[an optimally tuned hybrid with spin-orbit coupling] HfO2 (P-3m1): computed energy band gap = 7.31 eV; vs expt.: HfO2 (monoclinic, P21/c): band gap 5.7 eV
[hybrid DFT (HSE06)] ZnIn2Te4 (I-4): computed energy band gap = 1.71 eV; vs expt.: band gap 1.4 eV (roughly, a direct gap, at an unstated temperature, by optical absorption)